- rhombohedral PbHfO3 (lead hafnate) (R3m, No. 160), -2.25% isotropic strain within the (0001) plane: EV93 calculated energy gap 3.49 eV; vs observed: unstrained PbHfO3 (perovskite, Pbam): band gap 3.4 eV (optical measurement)
- cubic TiMnRhGe (F-43m, No. 216), lattice parameters set to TiMnRhSn values: DFT (LDA) largest atomic spin magnetic moment 0.000 μB
- hexagonal BaZn5 (P6/mmm, No. 191): DFT-PBEsol volumetric mass density 6.360 g/cm3, mean nearest-neighbor separation 2.696 angstrom, cell parameter a 4.271 angstrom, unit-cell edge length c 7.672 angstrom, mean distance between the Zn site and its first-shell neighbors 2.695 angstrom
- layered perovskite rubidium tetrafluoromanganate(II): AM05 (remark: not the ground state; without LO-TO splitting) ω_max(Γ) 347 cm⁻¹
- stannite CuMn2InSe4: SevenNet-0 (machine-learned potential) V/N 25.6 Å3/atom
- orthorhombic Ga2O3 (gallia) (Pbcn, No. 60), [001] axis strained uniaxially by -2%: MACE-MPA-0 (machine-learned potential) strain energy 3.232 meV/atom, longitudinal stress in uniaxial tension (+) or compression (−) -5.417 GPa
- beta-digallium triselenide, +3% isotropic strain within the (010) plane: DFT-r2SCAN (remark: without LO-TO splitting) ω_max(Γ) 277 cm⁻¹
- tetragonal Au2AgIn (P4/mmm, No. 123): DFT-HSE06 calculated energy gap 0.00 eV
- trigonal Pt2Zn2Ge (P-3m1, No. 164): SevenNet-0 (machine-learned potential) compression modulus 134 GPa
- rhombohedral Gd2O3 (gadolinium(III) oxide) (R-3c, No. 167): AM05+U+SOC largest atomic spin magnetic moment 6.822 μB, highest atom-resolved orbital moment mL in absolute value 0.009 μB
- PbClI (Pnma): r2SCAN+rVV10 V/N 30.1 Å3/atom
- monoclinic HfZrGe2O8 (Cm, No. 8), external pressure of 10 GPa: DFT (LDA) calculated energy gap 3.95 eV
- Sc2HfRh2 (P-3m1): MACE-MPA-0 (machine-learned potential) isotropic shear modulus μ (Hill approximation) 39.82 GPa, E_Hill 107.0 GPa, C11 167.0 GPa, C12 88.93 GPa, C13 92.84 GPa, C33 147.1 GPa
- BaSrScSbO6 (Cm): DFT-HSE06 calculated smallest valence-to-conduction band gap at the same k-point 5.528 eV
- tetragonal HfRh2Zn (I4/mmm, No. 139), lattice parameters set to TaRh2Zn values: DFT-PBEsol density of states within about 0.2 eV of the Fermi energy 0.414 states/eV per atom, average electron speed at the Fermi level 6.319 10⁵ m/s
- rhombohedral GeSi6C (R3m, No. 160): GFN1-xTB (tight binding) V/N 19.9 Å3/atom
- tetragonal Mg2CoPtCu4 (I4/mmm, No. 139): MS-B86bl (remark: not the ground state) V/N 13.3 Å3/atom
- tetragonal V2Ni4Al3Ga3 (I4/mmm, No. 139): DFT-r2SCAN lowest optical phonon frequency at Γ (imaginary shown as negative) 119.0 cm⁻¹
- orthorhombic YInN2 (Pmn21, No. 31): DFT (LDA) (remark: doubtful: it includes the strain energy of another functional's geometry) enthalpy of formation -1.14 eV/atom
- Mo5Nb3 (P4/mmm): DFT-PBEsol enthalpy of formation -0.12 eV/atom
- orthorhombic Ga2AlAsSb2 (Imm2, No. 44): DFT-HSE06 V/N 26.9 Å3/atom
- tetragonal Zr3GeO8 (I-42m, No. 121), -2% isotropic strain within the (110) plane: DFT-r2SCAN strain energy 10.48 meV/atom, average in-plane stress (tensile positive) -7.851 GPa
- rhombohedral Al6GaP3As4 (R3m, No. 160): rVV10 calculated smallest valence-to-conduction band gap at the same k-point 1.322 eV
- CaMgGe (P4/nmm): DFT-PBEsol C44 35.15 GPa, Poisson's ratio (Voigt–Reuss–Hill average) 0.210, longitudinal wave velocity of the polycrystalline aggregate 5.380 km s⁻¹, transverse elastic wave velocity in the polycrystal 3.260 km s⁻¹, elastic Debye temperature θD 376.2 K